Task: estimate the hybrid DFT (HSE06) result for triclinic K4TeO5 [P-1].
Answer: theoretical band gap 3.62 eV

Q: What does hybrid DFT (HSE06) give for rhombohedral Cs6MgTl6Ge6 [R-3] (temperature: 300)?
A: The phonon thermal conductivity along c at 300 K from Boltzmann transport calculations with the HSE06 hybrid functional is 0.21 W/m-K.

Experiment gives AgCl (Fm-3m) a volume of 21.33 Å³/atom (diffraction).
Q: What does r2SCAN+rVV10 give for tetragonal silver monochloride [P4/nmm]?
A: The atomic volume is 20.4 Å³ per atom.

Q: What does DFT (r2SCAN) give for orthorhombic WCo2 [Cmcm] (no spin)?
A: The crystallographic density D_x is 14.09 g/cc, the crystal binding energy relative to isolated atoms is 5.57 eV per atom and the electronic DOS g(E_F) is 1.128 per eV per atom.

Experiment gives SiP (Cmc21) a volume of 20.64 Å³/atom (293 K, diffraction).
Task: estimate the DFT (r2SCAN) result for SiP [P42/m].
Answer: atomic volume 24.4 Å³ per atom

Task: estimate the DFT (r2SCAN) result for tetragonal Ta6MnFe17Ga8 [I4mm] (remark: the magnetic order is undecided).
Answer: magnetic moment 0.00 Bohr magnetons per atom

Experimentally, CaCO3 (R-3c) has a cohesive energy of 2849.3 kJ/mol (298.15 K, enthalpy of atomisation at 298 K). Experimentally, CaCO3 (hexagonal) has a density of 2.71 g/cm³ (single crystal).
Q: What does DFT (r2SCAN) give for CaCO3 [C2]?
A: The crystallographic density D_x is 2.67 g/cc, the energy relative to competing phases is 5 meV/atom and the crystal binding energy relative to isolated atoms is 6.07 eV per atom.

Task: estimate the phonons at Γ and the response to a field (r2SCAN+rVV10) result for orthorhombic Na2AuAs [Cmcm] (temperature: 600, bands: hse06, carriers: electrons, doping: 19).
Answer: AMSET input static dielectric constant ε_0 20.8 and effective POP energy 21 meV

Q: What does DFT (r2SCAN) give for the (11-20) surface of rhombohedral BiAlO3 (remark: perhaps lowered by a distortion)?
A: The surface energy σ is 0.98 J/m2.

Task: estimate the r2SCAN+rVV10 result for the (1 1 1) surface of cubic MgIn3N4 [P-43m].
Answer: surface energy σ 1.73 J/m2

Q: What does r2SCAN+rVV10 give for NdAsO4 [P21/c]?
A: The atomic volume is 13.2 Å³ per atom.

Q: What does an independent-particle absorption spectrum (r2SCAN, shifted to HSE06's gap) give for Zn2Sn3Te5 [R3m]?
A: The theoretical absorption onset relative to the band gap is 0.38 eV, the birefringence Δn at 589 nm is 0.307 and the RI at 589 nm is 5.29.

Q: What does DFT (r2SCAN) give for hexagonal HoAlB4 [P6/mmm]?
A: The room-temperature resistivity is 12.9 micro-ohm cm.

Task: estimate the r2SCAN+rVV10 result for Ba2BiGeO6 [Fm-3m].
Answer: crystallographic density D_x 7.74 g/cc, crystal binding energy relative to isolated atoms 5.07 eV per atom and electronic DOS g(E_F) 0.111 per eV per atom

Q: What does DFT (r2SCAN) give for tetragonal AlHSe [P42/mmc]?
A: The ΔH_f is -0.58 eV per atom.

Task: estimate the hybrid DFT (HSE06) result for orthorhombic CaLa(O2)2F [Pnma].
Answer: theoretical band gap 4.98 eV

Q: What does DFT (r2SCAN) give for pyrochlore dysprosium digermanate (remark: 4f moments left out)?
A: The magnetic moment is 0.00 Bohr magnetons per atom.

Q: What does DFT (r2SCAN) give for WAl4 [Cm]?
A: The transport spin polarisation P_t (negative for minority spin) is 0.00 %, the ω_p,min over all directions is 1.32 eV, the ħω_p (largest principal component) is 3.02 eV, the ρλ is 34.5 10⁻¹⁶ Ω m², the ρ_0λ along the optimal transport axis is 20.3 10⁻¹⁶ Ω m² and the ρ_0λ along the worst transport axis is 73.9 10⁻¹⁶ Ω m².

Task: estimate the r2SCAN, with independent particles result for tetragonal V2ReMn [P4/mmm].
Answer: film k at 365 nm 3.37 and refractive index n of the film at 365 nm 3.77

Task: estimate the DFT (r2SCAN) result for orthorhombic WRh2 [Cmcm].
Answer: atomic volume 14.3 Å³ per atom

Q: What does DFT (r2SCAN) give for the (1 1 2) surface of tetragonal MnCoZn2 [I4/mmm]?
A: The work function is 4.65 eV.

Q: What does DFT (r2SCAN) give for tetragonal KNa2Au2 [P42/mnm]?
A: The phonon-limited resistivity at 300 K along the most conductive direction (r2SCAN) is 9.74 micro-ohm cm, the resistivity ratio of the least conductive to the most conductive direction at the r2SCAN level is 4.55, the Ziman resistivity ρ_e-ph at T = 77 K (r²SCAN) is 4.66 micro-ohm cm, the r2SCAN relative temperature coefficient of the electron-phonon resistivity, d(ln ρ)/dT, at 300 K is 0.339 % per K, the electron transport lifetime τ_tr at 300 K (Drude model, r2SCAN) is 19.4 fs and the ħω_p (r²SCAN) is 3.52 eV.

Q: What does DFT (r2SCAN) give for tetragonal Ge2SiO6 [P42/mnm]?
A: The crystallographic density D_x is 5.66 g/cc, the energy relative to competing phases is 62 meV/atom and the crystal binding energy relative to isolated atoms is 5.43 eV per atom.

Task: estimate the DFT (r2SCAN) result for the (01-12) surface of trigonal Y3N2S [P-3m1].
Answer: surface energy σ 0.99 J/m2